mullite-type Bi2Ga4O9 by RPBE => compression modulus 78 GPa [lab value: bulk modulus = 102 GPa (synchrotron powder XRD in diamond anvil cell)]
tistarite (Ti2O3) by SCAN => compression modulus 234 GPa [lab value: bulk modulus = 208 GPa]
Ti2CS MAX phase by MS2 => compression modulus 192 GPa [lab value: bulk modulus = 191 GPa (powder, synchrotron X-ray diffraction in a diamond anvil cell to 47 GPa)]
rocksalt SrTe (Fm-3m) by DFT-LDA => compression modulus 39 GPa [lab value: bulk modulus = 40 GPa (powder, high-pressure X-ray diffraction)]
CoSb3 (Im-3) by LAK => compression modulus 73 GPa [lab value: bulk modulus = 84 GPa (skutterudite)]
hexagonal WB4 (P63/mmc) by r2SCAN+D4 => compression modulus 310 GPa [lab value: WB4 (hexagonal hP10, P63/mmc): bulk modulus = 262.5 GPa (single crystal, 295 K, single-crystal X-ray diffraction under pressure to 54 GPa)]
zincblende ZnSe by PET-OMAD, Reuss's bound at 300 K, on a structure that the potential relaxed and DFT didn't => compression modulus 60 GPa [lab value: bulk modulus = 61.8 GPa]
orthorhombic CrAs by r2SCAN, Reuss's bound at 300 K => compression modulus 98 GPa